According to HSE06 hybrid DFT, Ba2GaTaO6 (Fm-3m) has a me* of 1.11 m0.

According to SG4, bismuth niobate (C2/c) has a relative permittivity εr (electronic contribution, averaged over directions) of 6.759 and a long-wavelength index of refraction (isotropic average) of 2.600.

At the GGA-PBEsol level, ScPdP (F-43m) (remark: doubtful) shows a relative permittivity εr (electronic contribution, averaged over directions) of 16.15, a direction-averaged lattice contribution to the thermal conductivity at 300 K of 13.48 W m-1 K-1, a Tr(κL)/3 at 300 K with zero isotopic mass variance of 14.41 W m-1 K-1 and a long-wavelength index of refraction (isotropic average) of 4.019.

At the GFN1-xTB (tight binding) level, V4TiC4 (I4/m) shows a lowest ω_opt(Γ) (< 0 if imaginary) of 186.7 cm⁻¹.

According to GGA-PBEsol, the cesium rubidium gold hydride CsRbAu2H6 (I-4m2) has a direction-averaged hole mass mh (harmonic mean) of 0.405 m0, a Voigt–Reuss–Hill shear modulus of 9.05 GPa, a Hill Young's modulus EH of 22.93 GPa, an ω_max(Γ) of the simulation cell of 1914 cm⁻¹, an energy of mixing ΔE_mix (reference states: CsAuH3 and RbAuH3, both in space group I4/mmm) of 4.479 meV per atom and a Poisson's ratio (Hill) of 0.268.

At the WC level, cinnabar-type CdTe (P3121) shows a calculated band gap Eg of 0.00 eV. When CdTe (zinc blende, F-43m) is measured, the band gap is 1.5 eV.

At the SCAN+rVV10 level, AlGaCO (Pmm2) shows an atomic volume of 11.6 Å³/atom.

At the HSE06+D3 level, TeSe2 (C2) shows a calculated band gap Eg of 1.58 eV.

At the PET-OMAD-S (machine-learned potential) level, strontium bromide (Fm-3m) (using the BaBr2 cell parameters) (remark: without LO-TO splitting) shows a top zone-centre optical mode of 89 cm⁻¹.

According to r²SCAN+SOC, RbSr2TlI6 (R3) has an atomic volume of 49.3 Å³/atom.

At the r²SCAN+rVV10 level, Zr4NiPd (P4/mmm) shows an atomic volume of 19.1 Å³/atom.

According to HSE06 hybrid DFT, LaNi2Al3 intermetallic (P6/mmm) has a heat of formation of -0.64 eV per atom.

At the DFT-LDA level, Ta2TiCN2 (Ama2) (remark: doubtful: it includes the strain energy of another functional's geometry) shows a heat of formation of -1.33 eV per atom.

According to B3PW91, CsKTlTaSe4 (I222) has a calculated band gap Eg of 3.52 eV.

According to GGA-PBEsol, TaPt2Ni intermetallic (I4/mmm) has an atomic volume of 14.3 Å³/atom.

At the r2SCAN meta-GGA level, SrZrSi2O7 (C2) (-1% biaxial strain in the (001) plane) shows a total (electronic + ionic) dielectric constant of 11.1.

At the r²SCAN-L level, LaZr3 intermetallic (P4/mmm) shows a calculated band gap Eg of 0.00 eV.

At the SevenNet-l3i5 (machine-learned potential) level, Nb6C2ON3 (Cm) (+2.4% biaxial strain in the (001) plane) shows an E_strained − E_unstrained of 16.14 meV per atom and an average in-plane stress (tensile positive) of 8.950 GPa.

According to PET-OMat-S (machine-learned potential), Ag3Al5 intermetallic (P4mm) (remark: without LO-TO splitting) has a top zone-centre optical mode of 301 cm⁻¹.

According to GGA-PBEsol, K4Cu4SeS3 (Imm2) (ε_biax = -1.2% in the (010) plane) (remark: without LO-TO splitting) has a top zone-centre optical mode of 346 cm⁻¹.

At the N12-SX level, the cesium potassium lithium phosphide CsKLiP (R3m) shows a calculated band gap Eg of 0.19 eV.

At the r2SCAN meta-GGA level, CsScSeTe (R3m) (on the lattice of CsYSeTe) shows a nearest-neighbor distance averaged over all atoms of 3.134 Å and an average distance from the Sc site to its 6 nearest neighbors of 2.940 Å.

At the GGA-PBEsol level, Ti3Ir2NiGa3 intermetallic (P-62m) shows a B0 of 190 GPa.

According to r2SCAN meta-GGA, the magnesium zinc cadmium chloride Mg3Zn2CdCl6 (C2/m) (remark: doubtful: it relaxed to a cell whose proportions differ from the given one's by over 8%) has a direction-averaged hole mass mh (harmonic mean) of 0.364 m0 and an energy of mixing ΔE_mix (reference states: MgCdCl2 and MgZnCl2, both in space group R-3m) of -10.16 meV per atom.

At the GGA-PBEsol level, the cesium bismuth fluoride CsBi2F7 (Cmmm) (under 5 GPa pressure) shows a calculated smallest direct gap of 3.762 eV.

According to r2SCAN meta-GGA, L12 TaIr3 (Pm-3m) has an atomic volume of 14.8 Å³/atom. In the lab, TaIr3 (Pm-3m) shows a volume of 14.67 Å³/atom (diffraction).

At the mBEEF level, GaBAs2 (R3m) (ε_biax = +1% in the (10-10) plane) shows an atomic volume of 18.3 Å³/atom.

At the r2SCAN meta-GGA level, the mercury zinc tin antimonide HgZnSn2Sb4 (I-4) (+4.5% [110]/[001] shear strain) shows a lowest ω_opt(Γ) (< 0 if imaginary) of 32.91 cm⁻¹.

According to GGA-PBEsol, Rb2LiOCl (P4/mmm) has a heat of formation of -1.58 eV per atom.

At the GGA-PBEsol level, BaY3 intermetallic (P4/mmm) shows an atomic volume of 35.2 Å³/atom.

According to HSE06 hybrid DFT, B20 PtAl (P213) (+2.4% uniaxial strain along [111]) has a lowest ω_opt(Γ) (< 0 if imaginary) of 92.26 cm⁻¹.

At the r2SCAN meta-GGA level, TaAgCo4 intermetallic (F-43m) (using the TaRhCo4 cell parameters) shows a magnetic moment per atom of 0.94 μB/atom.